First-principles data

- platinum dioxide, 2D form, untwisted bilayer, O over a subsurface O site of the other layer: rSCAN electron affinity χ 5.62 eV
- EuSrAg₂As₂ (P3̄m1): PET-OMat-S (machine-learned potential) C44 26.21 GPa, Hill-averaged Poisson ratio 0.262, longitudinal wave velocity of the polycrystalline aggregate 3.614 km s⁻¹, polycrystalline transverse sound velocity 2.053 km s⁻¹, elastic Debye temperature θD 233.0 K
- CoNiCu₂ (P2/m), periodic 1/1 multilayer: EAM (force field) atomic volume 11.5 Å^3/atom
- 4H-silver: r²SCAN lattice parameter a 2.906 Å, c lattice constant 9.482 Å, crystal density 10.33 g/cm³, average nearest-neighbor distance ⟨dNN⟩ 2.904 Å, average bond length from Ag to its 12 closest atoms 2.905 Å; vs lab value: a = 2.886, c = 10 Å (diffraction); Ag (cubic close-packed, Fm-3m): density 10.5 g/cm³
- PbI2, sheet, two layers, parallel, I over I: PBE+D3(BJ) calculated bandgap 2.42 eV
- hexagonal Na3Bi (P63/mmc): PET-OMat-S (machine-learned potential) ΔEf -0.37 eV/atom; vs lab value: formation enthalpy -45.5 kcal/mol (hexagonal, 298 K)
- CsRbCu₂S₄ (Amm2), periodic 1/1 multilayer: PET-OMAD-S (machine-learned potential) atomic volume 32.4 Å^3/atom
- InS, sheet, two layers, turned 180°, S over In: LDA electron affinity χ 5.06 eV
- AlInGa2As4 (P-4m2), 1 + 1 superlattice: GFN1-xTB (tight binding) atomic volume 23.9 Å^3/atom
- Mn2Fe2CoNi (P4mm), 1 + 1 superlattice: PBEsol total magnetic moment per atom 1.77 μB/atom
- NbSe2, sheet, two layers, turned 180°, Se over a hollow: PBE+D3(BJ) density of states within about 0.2 eV of the Fermi energy 0.861 states/eV per atom, interlayer binding energy of the bilayer 0.620 J/m^2
- Cu₂MnIn (Fm3̄m): LDA (remark: doubtful: it includes the strain energy of another functional's geometry) ΔEf 0.19 eV/atom